MoO₆TaV (#113) by HSE12 (remark: doubtful) => calculated smallest direct gap 0.632 eV
bismuth(III) fluoride (#62), (100) surface plane, 6.5 Å film by DFT (PBEsol) => calculated smallest direct gap 4.731 eV
SrGe2P2 (R-3m) by rVV10 (remark: doubtful: the gap is so narrow that the bands may be crossed or inverted) => calculated smallest direct gap 0.026 eV
bismuth sulphide (#167) by HSE12 => calculated smallest direct gap 2.251 eV [observed: Bi2S3 (Pnma): smallest direct gap = 1.7 eV (electrodeposited film)]
ordered Zr₀.₅Ti₀.₅S₂ (#10) by HSE06+D3 => calculated smallest direct gap 1.288 eV, hole mass (harmonic mean over directions) 0.316 m_e
CaSnSr (#216) by HSE06 hybrid DFT => calculated smallest direct gap 1.091 eV
ordered Mg₀.₂₅Cd₀.₅Hg₀.₂₅Te (#156), (112̄0) surface plane, 9.2 Å film by HSE06 hybrid DFT => calculated smallest direct gap 2.229 eV
BiBrPo (#156), 2D sheet, 1 layer by HSE06+D3(BJ) => calculated smallest direct gap 1.992 eV
Ga2Al3PAs4 (Imm2), (100) surface, 8.0 Å film by HSE06 hybrid DFT => calculated smallest direct gap 2.252 eV
CsCdAs (P4/nmm), (100) surface, 6.9 Å film by DFT (PBEsol) => calculated smallest direct gap 0.404 eV
ordered SnS₀.₂Se₀.₈ (#139) by r2SCAN meta-GGA (remark: doubtful: the gap is so narrow that the bands may be crossed or inverted) => calculated smallest direct gap 0.046 eV
germanium(IV) oxide (#12) by HSE06 hybrid DFT => calculated smallest direct gap 4.445 eV [observed: GeO2 (rutile, P42/mnm): band gap = 4.68 eV (10 K, optical absorption)]
BaSiF6 (Fm-3m), (110) surface, 15.1 Å film by HSE06 hybrid DFT => calculated smallest direct gap 6.946 eV
CuSe₃TlZr (#63), (110) surface plane, 7.4 Å film by HSE06 hybrid DFT => calculated smallest direct gap 2.019 eV
Cl₆NbRb (#166), (112̄0) surface plane, 19.2 Å film by HSE12s => calculated smallest direct gap 3.371 eV
Al₃As₂Sb (#186), (101̄0) surface plane, 3.6 Å film by HSE06 hybrid DFT => calculated smallest direct gap 2.499 eV